Calculations on cubic Laves phase NaPt2 with GGA-PBE yield a lattice constant a of 7.577 Å, a density of 12.62 g/cm³ and a mean distance to the nearest neighbour of 2.833 Å. As measured, it has a = 7.482 Å (diffraction).

With GGA-PBE, we obtain for cubic cesium lead bromide in Pm-3m a lattice constant a of 5.995 Å, a density of 4.469 g/cm³ and a mean distance to the nearest neighbour of 3.246 Å. As measured, it has a = 5.874 Å (perovskite, high-temperature form). As measured, CsPbBr3 (orthorhombic, Pnma) has a density of 4.86 g/cm³.

Calculations on Pb2NbRuO6 in P4/mmm ((001) in-plane biaxial strain of -0.75%) with GGA-PBE yield a lattice constant a of 4.023 Å, a lattice constant c of 8.058 Å, a density of 8.971 g/cm³, a mean distance to the nearest neighbour of 2.141 Å, a shortest distance from Ru to its first shell of neighbours of 2.011 Å and a longest distance from Ru to its first shell of neighbours of 2.048 Å.

Calculations on CaIn in Pm-3m (-1% uniaxial strain along [111]) with r²SCAN yield a lattice constant a of 3.837 Å, a density of 4.552 g/cm³, a mean distance to the nearest neighbour of 3.298 Å, a shortest distance from In to its first shell of neighbours of 3.298 Å, a longest distance from In to its first shell of neighbours of 3.332 Å and a mean transverse strain of 0.120 %. In experiments on unstrained CaIn (CsCl type, Pm-3m), a = 3.856 Å.

Calculations on HgCd3S2Se2 in P3m1 ((0001) in-plane biaxial strain of +1%) with GGA-PBEsol yield a lattice constant a of 4.268 Å, a lattice constant c of 13.67 Å, a density of 5.853 g/cm³, a mean distance to the nearest neighbour of 2.579 Å, a shortest distance from Hg to its first shell of neighbours of 2.564 Å and a longest distance from Hg to its first shell of neighbours of 2.579 Å.

Calculations on pyrite-type SiP2 in Pa-3 with GGA-PBEsol yield a lattice constant a of 5.693 Å, a density of 3.241 g/cm³ and a mean distance to the nearest neighbour of 2.237 Å. Experimentally, it has a = 5.705 Å (pyrite).

With GGA-PBE, we obtain for wurtzite ZnS in P63mc (-1% biaxial strain in the (0001) plane) a lattice constant a of 3.808 Å, a lattice constant c of 6.344 Å, a density of 4.062 g/cm³, a mean distance to the nearest neighbour of 2.344 Å, a shortest distance from S to its first shell of neighbours of 2.344 Å and a longest distance from S to its first shell of neighbours of 2.358 Å. In the lab, unstrained ZnS (wurtzite 2H, P63mc) shows a = 3.82, c = 6.26 Å (synthetic) and a density of 4.09 g/cm³ (X-ray density).

Calculations on Zr3NbC4 in R-3m (+0.5% biaxial strain in the (0001) plane) with GGA-PBE yield a lattice constant a of 3.303 Å, a lattice constant c of 32.15 Å, a density of 6.801 g/cm³, a mean distance to the nearest neighbour of 2.318 Å, a shortest distance from Nb to its first shell of neighbours of 2.281 Å and a longest distance from Nb to its first shell of neighbours of 2.281 Å.

Calculations on In4P2AsSb in Pmm2 with GGA-PBE yield a lattice constant a of 4.376 Å, a lattice constant b of 4.376 Å, a lattice constant c of 12.36 Å, a density of 5.036 g/cm³, a mean distance to the nearest neighbour of 2.656 Å and a shortest distance from Sb to its first shell of neighbours of 2.812 Å.

With GGA-PBE, we obtain for ordered Ge0.5Si0.5O2 in F-43m (remark: doubtful) a lattice constant a of 7.724 Å and a mean distance from the Ge site to its 4 nearest neighbours of 1.728 Å.

With PBE+D3(BJ), we obtain for MoReSn2S8 in P3m1 (+2.4% uniaxial strain parallel to [11-20]) a lattice constant a of 3.386 Å, a lattice constant c of 23.52 Å, a density of 5.428 g/cm³, a mean distance to the nearest neighbour of 2.479 Å, a shortest distance from Re to its first shell of neighbours of 2.410 Å and a longest distance from Re to its first shell of neighbours of 2.433 Å.

Calculations on Cd3HgS3Se in P3m1 with GGA-PBE yield a lattice constant a of 4.257 Å, a lattice constant c of 13.89 Å, a density of 5.433 g/cm³, a mean distance to the nearest neighbour of 2.593 Å, a shortest distance from Se to its first shell of neighbours of 2.669 Å and a longest distance from Se to its first shell of neighbours of 2.695 Å.

With GGA-PBE, we obtain for Tb3Co4Ge4 in Fmm2 a lattice constant a of 10.25 Å, a lattice constant b of 10.27 Å and a lattice constant c of 7.273 Å.

Calculations on GeZnSeTe in P-6m2 with rev-vdW-DF2 yield a lattice constant a of 4.168 Å, a lattice constant c of 16.17 Å, a density of 4.705 g/cm³ and a mean distance to the nearest neighbour of 2.612 Å.

Calculations on Nb2CSi in Pmmn (at 16 GPa) with r²SCAN yield a lattice constant a of 3.055 Å, a lattice constant b of 4.683 Å, a lattice constant c of 7.401 Å, a density of 7.085 g/cm³, a mean distance to the nearest neighbour of 2.208 Å and a shortest distance from C to its first shell of neighbours of 2.091 Å.

With r²SCAN, we obtain for TaSiC2 in Pm a lattice constant a of 5.666 Å, a lattice constant b of 3.209 Å, a lattice constant c of 13.49 Å, a density of 7.893 g/cm³, a mean distance to the nearest neighbour of 1.942 Å and a β of the conventional cell of 90.88 °.